DFT results

According to r²SCAN, Ca2 O6 Sn1 Ti1 (space group P4/mmm, No. 123) (under 3 GPa) (remark: doubtful) has a directional harmonic mean hole mass ⟨1/m_h*⟩⁻¹ of 1.135 m₀.

According to PET-OMat-S (machine-learned potential), Au2PdIn (space group Pmmm) has an E_form of -0.29 eV atom⁻¹.

According to HSE06, a sheet of B2PN (+1.6% uniaxial strain along a shortest lattice vector) has a VBM depth below vacuum of 5.71 eV.

At the PET-OMAD-S (machine-learned potential) level, GaAlAsSb (space group R3m) shows a wavenumber of the lowest-lying optical phonon at the Brillouin zone centre (negative if imaginary) of 52.69 cm⁻¹.

At the PBE+D3(BJ) level, ordered AlSe0.5S0.5 (space group P-6m2, No. 187) (remark: without LO-TO splitting) shows a highest phonon wavenumber at q = 0 (without LO–TO splitting) of 483 cm⁻¹.

According to PBE+U, Eu5 Nb4 O15 (space group P-3m1, No. 164) has a maximum spin magnetic moment on a single atom of 6.730 Bohr magnetons.

According to PBEsol, NbTiSi4 (space group F222) (on the lattice of HfTiSi4) has a DOS within ~0.2 eV of E_F of 0.269 states/eV per atom.

At the PBE+U level, Ba3CoRhO6 (space group C2/c) shows an E_form of -2.30 eV atom⁻¹.

At the PBEsol level, Al5As4Sb (space group I-4m2) (+1% biaxial strain in the (001) plane) shows a lattice parameter a of 4.132 Å, a c-axis lattice parameter of 28.52 Å, a calculated density of 3.795 g/cc, a ⟨d_NN⟩ of 2.497 Å, a shortest Al–X distance (X in the first shell) of 2.482 Å and a first-shell Al bond distance (max.) of 2.623 Å.

At the LDA level, Co3 Si1 Sn3 (space group Cm, No. 8) (+2% (001) biaxial strain, out-of-plane dimension fixed) shows a DOS within ~0.2 eV of E_F of 0.617 states/eV per atom, an energy difference ΔE with respect to the unstrained lattice of 11.34 meV atom⁻¹ and an average in-plane stress (tensile positive) of 5.331 GPa.

According to r²SCAN, Al1 B1 N4 Y2 (space group Cm, No. 8) has a calculated lowest direct bandgap of 2.556 eV.

At the r²SCAN level, O6 Pb1 Sn2 Sr1 (space group P4/mmm, No. 123) shows a calculated density of 7.714 g/cc, a ⟨d_NN⟩ of 2.203 Å, a lattice parameter a of 4.074 Å, a c-axis lattice parameter of 8.149 Å and a mean Sn-site bond distance (CN = 6) of 2.037 Å.

At the PBEsol level, Au1 In1 N2 Sr4 (space group Amm2, No. 38) shows a first-shell In bond distance (max.) of 2.870 Å.

According to PBEsol, Hg4S2SeTe (space group P3m1) (remark: doubtful) has a ⟨d_NN⟩ of 2.601 Å and a c-axis lattice parameter of 14.18 Å.

According to PBEsol, bridgmanite (MgSiO3) (space group Pnma) has a volume of 8.2 Å³ per atom. As measured, it has a volume of 8.13 Å³/atom (diffraction).

According to PET-OMAD-S (machine-learned potential), ordered Ga0.5Al0.5P0.5Sb0.5 (space group Pmm2, No. 25) (keeping the GaAlAsSb lattice) has a bulk modulus B of 47 GPa.

At the r²SCAN level, Cu1 Ga2 (space group P4/mmm, No. 123) shows a volume of 16.3 Å³ per atom. When it is measured, the volume is 15.59 Å³/atom (diffraction).

According to HSE06@PBE, ordered Mg0.75Cd0.25F2 (space group Pmmm, No. 47) has a calculated band gap of 6.98 eV.

At the PBEsol level, C1 Cr4 N3 (space group Cmmm, No. 65) shows a DOS within ~0.2 eV of E_F of 0.725 states/eV per atom, a near-E_F spin polarization of 36.35 % and a maximum spin magnetic moment on a single atom of 1.574 Bohr magnetons.

According to PW91, Bi1 Fe2 O6 Ru1 (space group R3, No. 146) (remark: not the ground state; doubtful: it includes the strain energy of another functional's geometry) has an E_form of -1.00 eV atom⁻¹.

According to PBEsol, Ruddlesden-Popper strontium orthostannate (space group I4/mmm, No. 139) ((100) biaxial strain, ε = +2.4%) has an effective mass of electrons of 0.34 m₀.

According to rigid-ion Morse (force field), Mg3ZnO4 (space group R-3m) (at 6 GPa) has a volume of 9.1 Å³ per atom.

At the PBE+U level, ordered Ba0.5Sr0.5TiO3 (space group Amm2, No. 38) shows a calculated lowest direct bandgap of 2.700 eV. When Ba0.5Sr0.5TiO3 (alloy, Pm-3m) is measured, the smallest direct gap is 3.96 eV (film, optical transmittance).

According to PBE, Al5 In1 N6 (space group P31m, No. 157) ((0001) biaxial strain, ε = -3%) has a volume of 10.9 Å³ per atom.

According to GFN1-xTB (tight binding), copper (space group Fm-3m, No. 225) has a volume of 14.0 Å³ per atom. In the lab, it shows a volume of 11.81 Å³/atom (diffraction).

At the PBE level, Cd3 Pb1 S3 Se1 (space group P3m1, No. 156) (remark: without LO-TO splitting) shows a highest phonon wavenumber at q = 0 (without LO–TO splitting) of 277 cm⁻¹.

At the PBE+D3(BJ) level, WMoS2Se2 (space group Cm) (+1.5% biaxial strain in the (100) plane) shows a directional harmonic mean hole mass ⟨1/m_h*⟩⁻¹ of 0.687 m₀, an energy difference ΔE with respect to the unstrained lattice of 6.207 meV atom⁻¹ and an average in-plane stress (tensile positive) of 3.615 GPa.

At the PBEsol level, BaSrZr2O6 (space group P4/mmm) (+1% biaxial strain in the (001) plane) (remark: doubtful) shows a directional harmonic mean hole mass ⟨1/m_h*⟩⁻¹ of 1.262 m₀.

At the r²SCAN level, ordered ZnTe0.25S0.25Se0.5 (space group P3m1, No. 156) ((0001) biaxial strain, ε = -2%) shows an effective mass of electrons of 0.15 m₀.

According to revPBE, MnP-type FeAs (space group Pnma) (remark: doubtful) has a DOS within ~0.2 eV of E_F of 0.263 states/eV per atom.

At the PBEsol level, Al2 Ga3 In1 Sb6 (space group Cm, No. 8) (-0.8% strain applied along the [100] axis) shows a lattice parameter a of 6.167 Å, a lattice parameter b of 16.86 Å, a c-axis lattice parameter of 6.175 Å, a calculated density of 6.552 g/cc, a ⟨d_NN⟩ of 2.820 Å and a shortest In–X distance (X in the first shell) of 2.945 Å.

According to GFN1-xTB (tight binding), In4Ga3AlN8 (space group P-4) has a wavenumber of the lowest-lying optical phonon at the Brillouin zone centre (negative if imaginary) of 73.38 cm⁻¹.